hexagonal lanthanum aluminum oxide (space group P6₃/mmc, #194); AM05; atomic volume 13.4 Å³ per atom; vs experiment: LaAlO3 (Pm-3m): volume = 11.11 Å³/atom (diffraction)
ZrNiAgAl (space group P-3m1); DFT-LDA; atomic volume 15.8 Å³ per atom